Formula & Symmetry & Case & Theory & Remark & Atomic volume [Å³ per atom] & observed \\
\hline
hexagonal-diamond Ge & - & -2% uniaxial strain along [1-100] & GFN1-xTB (tight binding) & - & 24.1 & unstrained Ge (Fd-3m): volume 22.63 Å³/atom (diffraction) \\
full-Heusler Ru$_2$SiV & - & at 5 GPa & SevenNet-0 (machine-learned potential) & not the ground state & 12.9 & - \\
tetragonal AuGaScTi & P4mm & - & HSE12 & - & 17.4 & - \\
HfCuAg & I4mm & - & BEEF-vdW & - & 17.3 & - \\
cubic CuMgNiSc & F$\bar{4}$3m & - & DFT-LDA & - & 14.4 & - \\
orthorhombic Hf$_3$Sn$_2$Ti & Fmm2 & - & GGA-PBEsol & - & 20.9 & - \\
cubic C$_2$La$_6$SiSn & Fm$\bar{3}$m & - & HISS & - & 27.8 & - \\
orthorhombic HfPd$_5$ & Cmmm & - & HSE & - & 15.6 & - \\
tetragonal GeNiPd & P4/nmm & - & r2SCAN+rVV10 & - & 13.3 & - \\
Ag2ZnSiS4 & I-4 & +0.8% uniaxial strain along [110] & HSE & - & 21.1 & - \\
orthorhombic Cl$_2$Sr & Pnma & - & r²SCAN & - & 30.2 & Cl2Sr (Fm-3m): volume 28.30 Å³/atom (diffraction) \\
rhombohedral KLaS$_2$ & R$\bar{3}$m & - & SOGGA & - & 27.9 & volume 28.79 Å³/atom (300 K, diffraction) \\
YCuMnGe₂ & I4̄m2 & - & GGA-PBEsol & - & 16.6 & - \\
Cd3Zn2Te5 & R3m & +3% uniaxial strain along [11-20] & GGA-PBEsol & - & 31.9 & - \\
monoclinic Ge$_3$MoSiW & Cm & -1% uniaxial strain along [100] & HSE & - & 14.4 & - \\
orthorhombic NbO$_5$V & Pmn2$_1$ & +0.8% biaxial strain in the (001) plane & vdW-DF3-opt1 & - & 13.1 & - \\